formula & space group & case & functional & remark & result & lab value \\
\hline
TiPt₂S₃Se₃ & P3m1, trigonal & +1.6% biaxial strain in the (0001) plane & HSEsol & - & computed direct gap E_g,dir 0.811 eV & - \\
ZrGe & P6₃/mmc, hexagonal & - & RPA@r2SCAN & - & ΔE_f -0.61 eV per atom & - \\
Ba₂ZrSnO₆ & P4/mmm, tetragonal & - & evGW@r2SCAN & - & computed direct gap E_g,dir 6.265 eV & BaZr0.5Sn0.5O3 (alloy, Pm-3m): band gap = 4.2 eV (UV-vis diffuse reflectance at room temperature) \\
SbGaO₂Se & P4mm, tetragonal & +1.5% biaxial strain in the (001) plane & HSE06+BSE & - & optical transition energy (median) 4.516 eV & - \\
UAgSb2 & P4/nmm & - & HISS & - & total magnetic moment per atom 0.57 μB per atom & - \\
Y6Bi5S & C2/m & - & r²SCAN & - & atomic volume 29.8 Å³/atom & - \\
ZrIn₃ & I4/mmm, tetragonal & - & r²SCAN & - & elastic stiffness constant C13 44.35 GPa; elastic stiffness constant C33 147.2 GPa; elastic stiffness constant C44 52.81 GPa; ν_VRH 0.239; longitudinal wave velocity of the polycrystalline aggregate 4.412 km s⁻¹; v_t (polycrystal) 2.584 km s⁻¹ & - \\
YI₃O₉ & P2₁/c, monoclinic & - & r²SCAN & - & polycrystalline shear modulus in the Voigt-Reuss-Hill approximation 24.73 GPa; isotropic Young's modulus in the Voigt–Reuss–Hill (VRH) scheme 57.35 GPa; ν_VRH 0.160; longitudinal wave velocity of the polycrystalline aggregate 3.445 km s⁻¹; v_t (polycrystal) 2.192 km s⁻¹ & - \\
AuSbTe₂ & Amm2, orthorhombic & - & mBEEF & - & ΔE_f -0.12 eV per atom & - \\
AuAlSiSe4 & I-4 & - & MACE-MPA-0 (machine-learned potential) & - & polycrystalline shear modulus in the Voigt-Reuss-Hill approximation 16.23 GPa; isotropic Young's modulus in the Voigt–Reuss–Hill (VRH) scheme 42.55 GPa; elastic stiffness constant C11 54.65 GPa; elastic stiffness constant C12 25.95 GPa; elastic stiffness constant C13 31.72 GPa; elastic stiffness constant C33 50.25 GPa & - \\
BeCdSnSiP₄ & I4̄, tetragonal & - & PBEsol & - & ΔE_f -0.17 eV per atom & - \\
NbIr & P4/mmm & +2% uniaxial strain along [001] & GW (G0W0 from PBEsol) & - & computed VBM–CBM gap 0.00 eV & unstrained NbIr (phase not stated): band gap = 0 eV (a metal, no gap) \\
Mg2CdZnSe4 & I-42m & - & vdW-DF2 & - & ΔE_f -1.06 eV per atom & - \\
Ru₇Ga₃ & C2/m, monoclinic & - & LDA & - & near-Fermi-level density of states (DOS, window half-width ≈ 0.2 eV) 0.843 states/eV per atom & - \\
MgHgCdSe₃ & P3m1, trigonal & - & PBEsol & - & ΔE_f -0.65 eV per atom & - \\
CuBS2 & P21 & +0.75% uniaxial strain along [001] & DD-RSH-CAM & - & computed VBM–CBM gap 2.56 eV & CuBS2 (I-42d): optical gap = 3.61 eV (at an unstated temperature, by diffuse reflectance, on a powder) \\
ScCuGa₂ & Cmcm, orthorhombic & - & PBEsol & without LO-TO splitting & top zone-centre optical mode 253 1/cm & - \\
CeNi₂P₂ & I4/mmm, tetragonal & - & PBEsol & - & near-Fermi-level density of states (DOS, window half-width ≈ 0.2 eV) 1.075 states/eV per atom & - \\
Hf2RuAl3 & P63/mmc & - & PBEsol & - & ΔE_f -0.57 eV per atom & - \\
α-TiCr₂ & - & at 12 GPa & r2SCAN-L & - & near-Fermi-level density of states (DOS, window half-width ≈ 0.2 eV) 0.528 states/eV per atom & - \\
GaAlSTeSe & P1 & -0.5% biaxial strain in the (100) plane & PBEsol & - & conduction-band effective mass 0.25 mₑ & - \\
TaCo & P4/nmm, tetragonal & - & HSEsol & - & total magnetic moment per atom 0.73 μB per atom & - \\
KBrCl₆ & C2/m, monoclinic & - & r²SCAN & - & minimum first-shell coordination distance d_min of Cl 2.017 angstrom; maximum distance from Cl to its first-shell neighbors 2.401 angstrom & - \\
MgAl₂Se₄ & I4̄2m, tetragonal & - & r²SCAN & - & ΔE vs. I4̄ order 19.73 meV atom⁻¹ & - \\